Formula	Symmetry	System	Method	Remark	Result	expt.
V6Mo3Ti2Cr	Immm, #71	-	HSE03	-	calculated band gap 0.00 eV	-
AuInSTe	Cc	-	r²SCAN+SOC	doubtful	average electron effective mass 0.38 m0	-
LaPbSbO6	P312, #149	-1% (11-20) biaxial strain	r2SCAN	-	average volume per atom 14.8 Å3/atom	-
SrPtGe3	I4mm, #107	lattice parameters set to SrNiGe3 values	PET-OMat-S (machine-learned potential)	without LO-TO splitting	ω_max(Γ) 245 1/cm	-
3R-MoS2	R3m, #160	+2% axial strain in the [0001] direction	r²SCAN+D3(BJ)	-	lowest ω_opt(Γ) (< 0 if imaginary) 287.9 1/cm; directionally averaged lattice thermal conductivity κL at 300 K 68.45 W/(m K); lattice contribution to the thermal conductivity normal to the c axis at 300 K 101.6 W/(m K); κL,c(300 K) 2.121 W/(m K); orientation-averaged phonon thermal conductivity at 300 K for isotopically pure material 80.85 W/(m K)	unstrained MoS2 (P63/mmc): thermal conductivity = 52 W/(m K) (298 K, few-layer), thermal conductivity = 105 W/(m K) (in the basal plane, 295 K, beam-offset time-domain thermoreflectance), thermal conductivity = 3.5 W/(m K) (along c, 295 K, picosecond transient thermoreflectance)
TaAu5	P2/m	-	PBEsol	-	average volume per atom 17.1 Å3/atom	-
Rb2LiBi	Cmcm, #63	+1% (001) biaxial strain	HSE06	-	calculated band gap 0.77 eV	-
InTe	Fm-3m, #225	-	PBEsol	-	average volume per atom 29.2 Å3/atom	volume = 29.22 Å³/atom (diffraction)
RbKAuBi	P21/m, #11	-	PET-OMAD-S (machine-learned potential)	-	ΔEf -0.38 eV per atom	-
Sr2PtI	P21/m, #11	-	PET-MAD-S 1.6 (machine-learned potential)	-	ΔEf -1.33 eV per atom	-
tetradymite-type Hf2PTe2	-	-	r²SCAN+D3(BJ)	-	ΔEf -1.19 eV per atom	-
MgMn2Zn4O7	R3m, #160	lattice parameters set to MgCd2Zn4O7 values	r2SCAN	-	electronic density of states near the Fermi level (within about 0.4 eV) 0.068 states/eV per atom; DOS spin polarization near EF 90.05 %; maximum spin magnetic moment on a single atom 4.220 μ_B	-
Ge5Sb3	Pm-3m, #221	-	MACE-MPA-0 (machine-learned potential)	-	K0 57 GPa	-
Sn2In2Te5	P-3m1, #164	-	r²SCAN+rVV10	without LO-TO splitting	ω_max(Γ) 154 1/cm	-
Sc2Co3Ga	R-3m	at 5 GPa	HSE03	-	lowest ω_opt(Γ) (< 0 if imaginary) 102.3 1/cm	-
NaPS3	Immm	-	vdW-DF3-opt2	-	calculated direct band gap 1.370 eV	-